Computed values

| compound | space group | system | functional | remark | calculated electronic band gap [eV] | expt. |
|---|---|---|---|---|---|---|
| SnHgZn2Te2Se2 | No. 1 | - | DD-RSH-CAM | - | 1.26 | - |
| HfSn2Se3S3 | R3 | - | HSE06+D3(BJ) | - | 1.14 | - |
| Zr2Sn2S5Se3 | P3m1 | at 8 GPa | r²SCAN+D3(BJ) | - | 0.38 | - |
| C14H8O2 | No. 14 | - | evGW0@r²SCAN | - | 4.90 | - |
| Mn3Si | Fm-3m | -0.5% biaxial strain in the (001) plane | MVS | - | 0.00 | unstrained Mn3Si (Fm-3m): band gap 0 eV (metallic, no gap) |
| C2H8ClNOGe | P-1 | on the lattice of C2H8ClNOSi | HSE06+D3(BJ) | - | 5.39 | - |
| gold tungsten selenide Au2WSe | No. 166 | - | rVV10 | - | 0.00 | - |
| Heusler TiCo2Al | - | - | DFT (LDA) | - | 0.00 | - |
| Rh-Pt-In-Sn compound Rh2Pt4In7Sn | No. 6 | -1.6% [100] uniaxial strain | HSE12 | - | 0.00 | - |
| C3H7SbO2 | No. 2 | - | MGGAC | - | 4.15 | - |
| magnesium cadmium zinc telluride Mg2CdZnTe4 | No. 121 | (001) in-plane biaxial strain of +1% | DFT-HSE06 | - | 2.39 | - |
| AgGeSeF | No. 129 | - | LC-ωPBE | - | 5.67 | - |
| HfZrN2 | P-6m2 | - | GW (G0W0 from PBE) | - | 0.00 | - |
| Sr3Al3Si2NbO14 | No. 150 | - | DFT-HSE06 | - | 5.65 | - |
| diyttrium carbide electride | - | (10-10) in-plane biaxial strain of -1.5% | DFT-r2SCAN | - | 0.00 | unstrained Y2C (R-3m): band gap 0 eV (metallic, no gap) |
| ZnIn4P4Se | No. 160 | (0001) in-plane biaxial strain of +2.4% | r²SCAN50 | doubtful: the k-mesh, or the interpolation on it, may be too coarse | 3.29 | - |
| Pt-Ni-Al compound Pt2NiAl3 | No. 115 | - | DFT-PBEsol | - | 0.00 | - |
| Sr2CaO2I2 | No. 12 | - | DFT-HSE06 | - | 4.51 | - |
| Al-Ga compound AlGa | No. 166 | (0001) in-plane biaxial strain of -1% | DFT-HSE06 | - | 0.00 | - |
| Ca3Al2P4 | C2/c | - | r²SCAN+rVV10 | - | 1.53 | - |
| strontium copper manganese germanide SrCuMnGe2 | No. 5 | - | DFT-HSE06 | not the ground state | 0.00 | - |
| RbLiCuAs | P21/m | - | DFT-HSE06 | - | 1.33 | - |
| Al4BAs5 | No. 119 | - | r²SCANh | - | 1.70 | - |
| cadmium gallium bismuth oxide Cd2GaBiO6 | No. 146 | - | DFT-HSE06 | - | 1.48 | - |
| nickel antimonide Ni3Sb4 | No. 12 | - | DFT (LDA) | - | 0.00 | - |
| Hf-Mn-Pt compound Hf2MnPt9 | No. 123 | FM | mBEEF | - | 0.00 | - |
| L12 Ni3Sn | - | - | DFT-HSE06 | - | 0.00 | Ni3Sn (P63/mmc): band gap 0 eV (a metal, no gap) |
| manganese tungsten oxide Mn3WO6 | No. 148 | -0.5% [11-20] uniaxial strain | DFT-HSE06 | not the ground state | 2.41 | - |
| Cd4Te3Se | No. 215 | (001) in-plane biaxial strain of -1.6% | B3LYP | - | 1.65 | - |
| zirconium nitride chloride | No. 129 | - | DFT-HSE06 | - | 3.43 | ZrNCl (R-3m): band gap 3.0 eV |
| Ge2Si11C | No. 44 | using the Sn2Si11C cell parameters | DFT-PBEsol | - | 0.00 | - |
| SnMnCrO6 | P312 | - | DFT-PBEsol | - | 0.00 | - |